Simulation summary

| Compound | Symmetry | Method | Result | experimental value |
|---|---|---|---|---|
| cubic rubidium tetrahydridoborate | F-43m | HSE06 | computed VBM–CBM gap 7.36 eV | - |
| YAB (YAl3(BO3)4) | R32 | LAK | effective isotropic shear modulus μ 93.8 GPa; Young's modulus (isotropic average) 244 GPa; Poisson's ratio (polycrystalline average) 0.302; C11 419 GPa; C12 209 GPa; C13 97.5 GPa | C11 404.7 GPa (295 K, ultrasonic pulse-echo), C12 211.4 GPa (295 K, ultrasonic pulse-echo), C13 97.5 GPa (295 K, ultrasonic pulse-echo) |